- Ta4CuGa (P4/mcc), point defect W(Ta), substitution level 1/16: SevenNet-0 (machine-learned potential) substitution energy E_sub 0.3 eV
- (100)-oriented Ti4N3 surface (I4/mmm), d_slab = 6.3 Å: PET-MAD-S 1.6 (machine-learned potential) E_surf 1.9 J m⁻²
- Sc5Cu4Al (P4/mmm): PET-MAD-S 1.6 (machine-learned potential) cell volume per atom 17 Å3/atom
- (110)-oriented ordered Mg0.5Zn0.5Sc surface (P4mm), d_slab = 4.4 Å: DFT (r2SCAN) electronic density of states near the Fermi level (within about 0.2 eV) 1.101 states/eV per atom
- Sb2SSeTe (C2/m), nanosheet, N = 3 layers: HSE06+D3(BJ) theoretical smallest direct gap 0.395 eV
- ScSCl (Pmmn), nanosheet, N = 3 layers: r2SCAN+D3(BJ) theoretical VBM–CBM gap 2.4 eV
- (100)-oriented TaCo3 surface (I4/mmm), d_slab = 5.4 Å: hybrid DFT (HSE06) electronic density of states near the Fermi level (within about 0.2 eV) 0.302 states/eV per atom, spin polarization around the Fermi energy -28.84 %, maximum spin magnetic moment on a single atom 2.054 μ_B
- (110)-oriented Sc3Rh2Ag surface (P4/mmm), d_slab = 9.0 Å: hybrid DFT (HSE06) (remark: doubtful: it includes the strain energy of another functional's geometry) E_surf 1.4 J m⁻²
- AuCu4 (I4/mmm), (110) surface, 5.8 Å film: DFT (LDA) (remark: doubtful: it includes the strain energy of another functional's geometry) E_surf 1.8 J m⁻²; vs experimental value: Cu0.8Au0.2 (alloy): mean surface energy 1.16 J/m² (1123 K)
- Mg6Tl3InGa6 (C2): MACE-MPA-0 (machine-learned potential) highest Gamma-point phonon wavenumber of the calculated cell 232.8 1/cm, mixing energy relative to Mg3In2Ga3 and Mg3Tl2Ga3 in the Immm structure 2.470 meV atom⁻¹
- TiNiAl6 (C2/m), (010) surface, 3.9 Å film: DFT-PBEsol magnetic moment per atom 0.1 μ_B/atom
- UNiO4 (Imma), neutral O vacancy (next to 2 Ni and 1 U), 24-atom cell: TM total magnetization of the cell 6 μ_B, maximum spin magnetic moment on a single atom 1.551 μ_B
- CoRh3Cu4Al8 (Imm2): hybrid DFT (HSE06) electronic density of states near the Fermi level (within about 0.4 eV) 0.080 states/eV per atom
- ordered Cd0.75Zn0.25Se0.75Te0.25 (Cm): DFT (r2SCAN) cell volume per atom 29 Å3/atom
- (101)-oriented VNi surface (P4/nmm), d_slab = 10.3 Å: DFT (r2SCAN) electronic density of states near the Fermi level (within about 0.2 eV) 1.065 states/eV per atom
- Ba2Mg3Si4 (C2/m), Al substituting for Mg (site 2 of 3), 16.7% Al: DFT (r2SCAN) lattice parameter a 12.18 angstrom, lattice constant b 4.572 angstrom, lattice constant c 15.51 angstrom, average of the 4 shortest interatomic distances from the doping site 2.692 angstrom, volumetric strain based on volume per atom -1.407 %
- ordered In0.2Ga0.8N (Cm), point defect Si(Ga) (site 3 of 4), substitution level 1/12: BEEF-vdW theoretical width of the largest electronic gap close to E_F 1.128 eV, theoretical HOMO-LUMO gap 0.000 eV; vs experimental value: In0.2Ga0.8N (alloy, P63mc): band gap 2.58 eV (film, 51 nm, band-edge photoluminescence peak)
- Ru5AuGa6 (Immm), neutral point defect V(Ga) (next to 1 Au, 6 Ga and 7 Ru), 24 atoms per supercell: DFT (r2SCAN) max. displacement of host atoms 0.147 angstrom
- GeS (germanium(II) sulfide) (P63mc), nanosheet, 1 monolayer: hybrid DFT (HSE06) (remark: doubtful) electron affinity 3.9 eV; vs experimental value: GeS (Pnma): electron affinity 4.11 eV (photoemission ionisation energy minus band gap)
- La3Y12Sc (P4/mmm), neutral point defect V(Y) (site 1 of 5), 32 atoms per supercell: HSEsol electronic density of states near the Fermi level (within about 0.4 eV) 1.365 states/eV per atom
- BaMg9Al3 (P-1): r2SCAN-L electronic density of states near the Fermi level (within about 0.4 eV) 0.402 states/eV per atom
- NiGeP3 (Cc), (010) surface, 10.6 Å film: r2SCAN+rVV10 electronic density of states near the Fermi level (within about 0.2 eV) 0.221 states/eV per atom
- HgAlBSnO6 (R3): HSEsol cell volume per atom 12 Å3/atom
- Mg4La2PtAg (Amm2): PET-OMat-S (machine-learned potential) cell volume per atom 24 Å3/atom